Computed values

- AlB$_{2}$N$_{3}$ (#9), (010)-oriented surface, 8.0 Å thin film: HSE06@PBE electron affinity 2.39 eV
- CsCl (#221), (110)-oriented surface, 16.8 Å thin film: PBE electron affinity 0.86 eV
- Hg2ZnS2Se (P3m1), (11-20) surface, 8.3 Å film: HSE06+D4 electron affinity 4.43 eV
- In$_{2}$AlPSb$_{2}$ (#44), (010)-oriented surface, 4.4 Å thin film: PBEsol electron affinity 4.00 eV
- TlInSe$_{2}$ (#140), (101)-oriented surface, 7.6 Å thin film: LDA electron affinity 3.94 eV
- wurtzite CdTe (#186), (11-20)-oriented surface, 7.0 Å thin film: HSE06@PBE electron affinity 3.52 eV [experiment: CdTe (F-43m): electron affinity 4.28 eV]
- BN, isolated sheet: PBE+D3(BJ) electron affinity 1.23 eV
- MnP2SnSe4S2, sheet: r2SCAN electron affinity 3.92 eV